* Mg2AsCl [P4/mmm, tetragonal]: PET-MAD-S 1.6 (machine-learned potential) polycrystalline shear modulus in the Voigt-Reuss-Hill approximation 37.41 GPa, Young's modulus (Voigt–Reuss–Hill average) 92.19 GPa, elastic tensor component C11 92.40 GPa, elastic tensor component C12 30.72 GPa, elastic tensor component C13 29.79 GPa, elastic tensor component C33 167.1 GPa
* Zr3N2 [R3m, rhombohedral]: PET-MAD-S 1.6 (machine-learned potential) V/N 14.8 Å³ per atom
* AgZn2BO4 [I-42m, tetragonal]: DFT-r2SCAN V/N 10.4 Å³ per atom
* Ta4TiVN6 [P-6, hexagonal]: DFT-r2SCAN E_f -1.39 eV/atom
* PtAg3 [Pm-3m], +2% uniaxial strain along [111]: DFT-r2SCAN cell length a 4.063 Å, crystallographic density D_x 12.85 g/cm3, mean NN distance 2.848 Å, minimum first-shell coordination distance d_min of Pt 2.848 Å, longest Pt–neighbour distance in the first coordination sphere 2.897 Å, average transverse strain -0.584 %
* La2Ga2TeSe3 [Pm, monoclinic]: DFT-PBEsol (remark: doubtful: the gap is so narrow that the bands may be inverted) electron effective mass m* 0.44 m₀
* TlHCl [I4/mmm, tetragonal]: WC hole effective mass m_h* harmonically averaged over directions 0.780 m₀, elastic tensor component C11 17.12 GPa, elastic tensor component C12 11.52 GPa, elastic tensor component C13 -1.85 GPa, elastic tensor component C33 4.49 GPa
* V5Si [Cmmm, orthorhombic], pressure: 3 GPa: PET-OMAD-S (machine-learned potential) V/N 12.5 Å³ per atom
* LaGaF6 [R-3, rhombohedral]: DFT-HSE06 calculated electronic band gap 8.99 eV
* cadmium germanium phosphide [P-4m2, tetragonal], in the ZnGeP2 lattice: HISS+SOC calculated electronic band gap 0.97 eV [experimental value: unstrained CdGeP2 (chalcopyrite, I-42d): band gap 1.72 eV]
* SrSb2SnO6 [R3, rhombohedral], +3% strain applied along the [0001] axis: PET-OMAD-S+D3(BJ) (machine-learned potential) (remark: doubtful: it relaxed to a cell whose proportions differ from the given one's by over 8%) strain energy 2.248 meV atom⁻¹, uniaxial stress (+ tensile, − compressive) 1.454 GPa
* Cu2ZnGeS2Se2 [Fmm2, orthorhombic]: DFT-PBEsol V/N 19.7 Å³ per atom
* Mo2GaC [R3m, rhombohedral]: DFT-PBEsol minimum optical phonon frequency ω_min at the Γ point (imaginary modes negative) 117.7 cm^-1
* HfSn3S4Se4 [P3m1]: r2SCAN+D3(BJ) (remark: without LO-TO splitting) maximum zone-center phonon frequency (no LO-TO splitting) 328 cm^-1
* Mg2Ge2PBi3 [C2, monoclinic]: r2SCAN+rVV10 calculated electronic band gap 0.00 eV
* K2NiF4-type dicalcium silicate [I4/mmm, tetragonal], biaxially strained by +2% in the (100) plane: rigid-ion Morse (force field) V/N 11.2 Å³ per atom [experimental value: unstrained Ca2SiO4 (P21/c): volume 12.33 Å³/atom (diffraction)]
* CaLaIrZn [Amm2]: DFT-PBEsol (remark: without LO-TO splitting) maximum zone-center phonon frequency (no LO-TO splitting) 200 cm^-1
* divanadium carbide [R-3m, rhombohedral]: PBEsol+DMFT largest paramagnetic-state d-shell local moment at long times 0.169 Bohr magnetons, largest instantaneous d-electron local moment 1.808 Bohr magnetons, quasiparticle mass enhancement 1.236
* barium trisulfide [Aea2, orthorhombic], +2.4% uniaxial deformation along [010], cell otherwise fixed: DFT-HSE06 calculated direct gap E_g,dir 2.219 eV [experimental value: BaS3 (P-421m): optical gap 2.6 eV (give or take 0.1, at room temperature, from a Tauc plot of transmittance, on a polycrystalline film)]
* NaLiAu2Pb2Te4 [P2]: optB86b-vdW V/N 30.0 Å³ per atom
* Tl2ZrBr5I [I4mm], on the lattice of Cs2ZrBr5I: DFT-r2SCAN (remark: without LO-TO splitting) maximum zone-center phonon frequency (no LO-TO splitting) 215 cm^-1
* TaCo2Sb2 [P-3m1, trigonal]: PBEsol+DMFT calculated electronic band gap 0.00 eV
* CoMoF6 [R-3, rhombohedral]: PET-OMat-S (machine-learned potential) (remark: not the ground state) polycrystalline shear modulus in the Voigt-Reuss-Hill approximation 22.01 GPa, Young's modulus (Voigt–Reuss–Hill average) 51.47 GPa, elastic tensor component C11 48.41 GPa, elastic tensor component C12 -0.62 GPa, elastic tensor component C13 22.86 GPa, elastic tensor component C33 65.03 GPa
* Y2Sc3In2N7 [R3m], -4.5% biaxial strain in the (0001) plane: DFT-HSE06 calculated electronic band gap 1.24 eV
* Hf3TiN4Br4 [Pm, monoclinic]: rVV10 hole effective mass m_h* harmonically averaged over directions 0.906 m₀, polycrystalline shear modulus in the Voigt-Reuss-Hill approximation 23.44 GPa, Young's modulus (Voigt–Reuss–Hill average) 61.80 GPa, maximum zone-centre phonon frequency ω_max of the modelled cell 685.7 cm^-1, mixing enthalpy with respect to R-3m TiNBr and R-3m HfNBr 12.23 meV atom⁻¹, Voigt-Reuss-Hill Poisson ratio ν_VRH 0.319
* MoPd2 [I4/mmm, tetragonal]: optB86b-vdW average DOS within approximately ±0.2 eV of the Fermi level 0.915 states/eV per atom, mean Fermi speed 1.997 10⁵ m/s
* KSePS [Cc, monoclinic]: MACE-MPA-0 (machine-learned potential) V/N 31.1 Å³ per atom
* NiCu2Al [P4/mmm]: DFT (LDA) bulk elastic modulus 189 GPa
* 3R-MoSSe [R3m], -0.75% biaxial strain in the (0001) plane: r2SCAN+D3(BJ) strain perpendicular to the (0001) plane 0.428 %
* InAl2AsPSb [C2, monoclinic]: DFT-HSE06 average nearest-neighbor distance around P (CN = 4) 2.455 Å, average nearest-neighbor distance around As (CN = 4) 2.536 Å
* Sc3Co6In2Ga [C2/m, monoclinic]: PET-OMat-S (machine-learned potential) bulk elastic modulus 133 GPa
* Lu4Se3S3 [Pmc2_1, orthorhombic]: DFT-PBEsol polycrystalline transverse sound velocity 2.160 km/s, Debye temperature (elastic) 259.2 K